C5H5N5O5 (C2/c): calculated and measured properties

Volume: calculated: r2SCAN+rVV10 8.91 Å³/atom | measured: 9.46 Å³/atom (293 K, diffraction)